Computed values

Calculations on the (100) face of orthorhombic strontium hafnate in No. 62 (5.8 Å thin film) with PBEsol (remark: doubtful) yield a theoretical minimum direct energy gap of 3.276 eV. Experiment gives SrHfO3 (Pnma) a band gap of 6.1 eV (film, spectroscopic ellipsometry).
With PBEsol, we obtain for the (0001) face of rhombohedral antimony in No. 166 (18.4 Å thin film) a density of electronic states g(E) within roughly 0.2 eV on either side of the Fermi level of 0.117 states/eV per atom.
With HSE06+D3(BJ), we obtain for LuInTa2O8 in P2 a theoretical largest energy gap near the Fermi level of 5.333 eV and a theoretical energy gap between occupied and unoccupied states of 5.333 eV.
Calculations on As_Ge in GeSi6C in No. 6 (1 of 4 replaced) with PBEsol yield a cell length a of 6.040 Å, a lattice constant b of 3.644 Å, a c-axis lattice parameter of 6.400 Å, an average distance from the impurity site to its closest neighbour of 2.072 Å and a ΔV_atom/V_atom of 0.140 %.
With LDA, we obtain for a two-dimensional (2D) nanosheet of alpha-germanium selenide in No. 62 (1L) a theoretical band gap of 1.10 eV. Experimentally, GeSe (Pnma) has a band gap of 1.26 eV (nanostructure, 4 layers, diffuse reflectance).
With LDA, we obtain for Sn_Ti in ZrTi2N3 in No. 139 (1 of 10 replaced) a density of electronic states g(E) within roughly 0.4 eV on either side of the Fermi level of 0.387 states/eV per atom.
With PBEsol, we obtain for the (100) face of Ga3SbS4 in No. 139 (13.5 Å thin film) a surface energy of 0.23 J/m2.
Calculations on a vanadium substitutional on tungsten in 2H-tungsten disulfide (1 of 8 replaced) with r2SCAN+D3(BJ) yield a substitution energy of -0.23 eV.